Simulation summary

| compound | symmetry | case | functional | remark | result | expt. |
|---|---|---|---|---|---|---|
| AgCuAu2Sn2 | Cmcm | - | PBE | - | density of states within about 0.4 eV of the Fermi energy 0.339 states/eV per atom | - |
| galena (lead sulfide) | - | - | PET-MAD-S 1.6 (machine-learned potential) | without LO-TO splitting | highest Γ-point phonon frequency 72 cm⁻¹ | highest zone-centre phonon = 65.04 cm⁻¹ (300 K, zone-centre TO phonon) |
| Nb2TaN3 | #155 | -1% (0001) biaxial strain | PBEsol | - | softest optical mode frequency at q = 0 (negative if unstable) 254.3 cm⁻¹ | - |
| CdGeSe2 | #187 | - | rVV10 | - | formation energy from the elements -0.17 eV/atom | - |
| AlInCu2O4 | #149 | - | PBE | doubtful | hole effective mass (harmonic mean over directions) 3.000 m₀ | - |
| Na3Cl2I | #164 | +0.8% (0001) biaxial strain | PET-MAD-S 1.6 (machine-learned potential) | - | elastic strain energy 0.401 meV/atom; half-trace of the in-plane stress tensor (compression negative) 0.314 GPa | - |
| AlBN2 | #156 | +3% (0001) biaxial strain | PBEsol | - | average electron effective mass 0.88 m₀ | - |
| TaTiGeSi3 | #21 | -3% (010) biaxial strain | PET-OMat-S (machine-learned potential) | - | volume per atom 14.3 Å³/atom | - |
| SnMoS2Te2 | #44 | - | PBEsol | - | volume per atom 27.3 Å³/atom | - |
| Co2FeAl | #123 | - | PBEsol | - | density 7.491 g cm⁻³; mean nearest-neighbor separation 2.436 angstrom; cell length a 3.942 angstrom; lattice constant c 2.863 angstrom; mean bond length between the Al site and its 8 nearest neighbours 2.436 angstrom | - |
| ReIrLi2O6 | #146 | - | PBEsol | - | formation energy from the elements -1.57 eV/atom | - |
| NbWS2Se2 | P3m1 | -2.4% biaxial strain in the (0001) plane | MS2 | - | density of states within about 0.2 eV of the Fermi energy 0.443 states/eV per atom | - |